Simulation summary

Q: What does r2SCAN+rVV10 give for the strontium niobium selenide SrNb2Se4 (Pbcn, no. 60)?
A: The E_form is -1.39 eV/atom.

Q: What does a calculation of Ce³⁺'s light (PBEsol ΔSCF and a learned potential's force constants) give for Sr3SiO5 (P4/ncc, no. 130) (site: Sr1)?
A: The bandwidth of each component of the Ce³⁺ emission doublet at 300 K is 225 meV.

Q: What does r²SCAN give for the (110) facet of intermetallic Ti2WNi (Fm-3m, no. 225) (non-spin-polarized)?
A: The surface energy per unit area is 2.52 J/m2.

Q: What does r2SCAN+U give for a neutral vanadium vacancy in lithium aluminum vanadium oxide Li2Al2VO5 (P2/c, no. 13) (V-rich conditions)?
A: The energy of formation is 0.15 eV.

Task: estimate the GGA-PBEsol result for the tantalum niobium oxide TaNb2O6 (P4_2/mnm, no. 136).
Answer: E_form -2.64 eV/atom

Task: estimate the r²SCAN result for the cesium silver telluride CsAgTe (Pmma, no. 51).
Answer: shear modulus G 6 GPa and elastic modulus 16 GPa

Measurements on Hf (P63/mmc) find a density of 13.28 g/cm³ (298 K, from structural data) and a cohesive energy of 618.4 kJ/mol (sublimation enthalpy to atoms).
Task: estimate the r²SCAN result for alpha-Hf.
Answer: volumetric mass density 13.26 g/cm3, energy above the convex hull of competing phases 0 meV per atom, energy of cohesion 6.36 eV/atom and DOS at the Fermi level 0.62 per eV per atom

Task: estimate the HSE result for the hafnium vanadium oxide HfV2O6 (C2/m, no. 12).
Answer: theoretical direct band gap 3.01 eV, volumetric mass density 5.09 g/cm3 and energy above the convex hull of competing phases 19 meV per atom

Q: What does r2SCAN+U+rVV10 give for the lutetium copper oxide Lu2Cu2O5 (Pna2_1, no. 33)?
A: The largest local moment is 0.67 μB, the saturation magnetic polarisation J_s is 0.00 T and the energy advantage of parallel spin alignment over the best alternative arrangement is -1 meV per magnetic atom.

Q: What does r²SCAN give for K2AgSbO4 (P4/mmm, no. 123)?
A: The volumetric mass density is 4.85 g/cm3, the energy above the convex hull of competing phases is 76 meV per atom and the energy of cohesion is 3.67 eV/atom.

Task: estimate the r2SCAN+U+rVV10 result for Cr9Si2O15(CH3)2(BO3) (P3, no. 143).
Answer: largest local moment 2.38 μB, saturation magnetic polarisation J_s 0.00 T and energy advantage of parallel spin alignment over the best alternative arrangement -89 meV per magnetic atom

Q: What does r²SCAN give for the (010) surface of Nd4SnBiON (Pmn21)?
A: The molecular NH3 adsorption energy (DFT, r2SCAN) is -0.98 eV.

Task: estimate the r²SCAN result for NaB3N (P-3m1, no. 164).
Answer: volumetric mass density 2.50 g/cm3, energy above the convex hull of competing phases 268 meV per atom and energy of cohesion 5.22 eV/atom

Q: What does r²SCAN give for Sr2ZnTaO5F (Pc, no. 7)?
A: The V/N is 13.0 Å^3/atom.

Task: estimate the r²SCAN result for the (10-11) facet of zirconium nitride Zr3N4 (R-3m, no. 166).
Answer: surface energy per unit area 1.20 J/m2

Task: estimate the r²SCAN result for B5C2N5 (Cm, no. 8).
Answer: shear modulus G 95 GPa and elastic modulus 230 GPa

Task: estimate the r2SCAN+rVV10 result for BiMnSbS4 (P2_1, no. 4).
Answer: E_form -0.58 eV/atom

Q: What does r²SCAN give for the hafnium titanium aluminum boride Hf2TiAlB4 (P6_3/mmc, no. 194)?
A: The V/N is 11.8 Å^3/atom.

Q: What does r²SCAN give for interstitial O in AlB2-type NbB2 (P6/mmm) (remark: in a cell of 24 atoms)?
A: The O binding energy (one added atom) is -1.37 eV and the change in cell volume induced by one extra oxygen atom is 12.9 Å3.

Q: What does r2SCAN+rVV10 give for the calcium tin selenide CaSn2Se5 (Cmcm, no. 63)?
A: The volumetric mass density is 5.50 g/cm3 and the energy of cohesion is 3.65 eV/atom.

Task: estimate the HSE result for the calcium scandium hafnium nitride CaScHfN3 (P3_112, no. 151).
Answer: theoretical band gap 1.39 eV

Task: estimate the r²SCAN result for B2 AuCd.
Answer: shear modulus G 15 GPa and elastic modulus 42 GPa

Q: What does r²SCAN give for the cesium platinum hafnium telluride Cs2PtHfTe4 (P2/m, no. 10)?
A: The shear modulus G is 14 GPa and the elastic modulus is 35 GPa.

Task: estimate the PET-MAD result for the (001) surface of Cu2Au9Be (Cmcm).
Answer: E_ads(H2O, molecular) (MLIP energies and geometries) -0.27 eV

Experimentally, GeSe (Pnma) has a bulk modulus of 37.9 GPa.
Task: estimate the r2SCAN+rVV10 result for GeSe (Pmmn).
Answer: incompressibility 22 GPa

Q: What does r²SCAN give for the (001) facet of Hf4AsN4Te (Pmmm, no. 47)?
A: The surface energy per unit area is 0.59 J/m2.

Q: What does HSE give for the sodium lithium molybdenum selenide Na3LiMo6Se8 (P1, no. 1)?
A: The theoretical band gap is 1.91 eV.

Task: estimate the r²SCAN result for PbTa2O6 (P-31m).
Answer: incompressibility 107 GPa

Q: What does HSEsol give for the magnesium tantalum nitride MgTa2N4 (Fd-3m, no. 227)?
A: The V/N is 11.9 Å^3/atom.

Task: estimate the r2SCAN+U result for Ni4OF6 (P-1, no. 2).
Answer: largest local moment 1.73 μB, saturation magnetic polarisation J_s 0.00 T and energy advantage of parallel spin alignment over the best alternative arrangement -15.7 meV per magnetic atom

Q: What does r²SCAN give for the (20-1) surface of Co2PtGe4As2 (P21/c)?
A: The electron work function is 4.68 eV.

Task: estimate the HSE result for CuGeAsS (R3m, no. 160).
Answer: theoretical direct band gap 0.39 eV and theoretical fundamental gap including spin–orbit effects 0.39 eV